Formula	Symmetry	Case	lab value	Functional	Result
triclinic Cu2SrSiS3Se	P1	(001) plane strained biaxially by -0.8%	-	r²SCAN	maximum distance from Se to its first-shell neighbors 2.352 angstrom; out-of-plane strain ε⊥ for the (001) orientation 0.707 %
Cd2HgZnTe4	R3m	-	-	GGA-PBEsol	minimum optical phonon frequency ω_min at the Γ point (imaginary modes negative) 20.47 cm^-1; phonon thermal conductivity κph in the plane normal to c at 300 K 2.486 W m-1 K-1
δ-YH2	Fm-3m	-	YH2 (Fm-3m): plasma energy 4.45 eV (film, ellipsometry)	GGA-PBEsol	electronic density of states near the Fermi level (within about 0.4 eV) 0.227 states/eV per atom; Drude plasma energy ħω_p averaged over directions 4.640 eV; direction-averaged ρλ 14.80 10⁻¹⁶ Ω m²
orthorhombic Pt3TiZr2GeSi2	Imm2	shear strain of +2.25% between the [010] and [001] directions	-	PBE0	calculated VBM–CBM gap 2.27 eV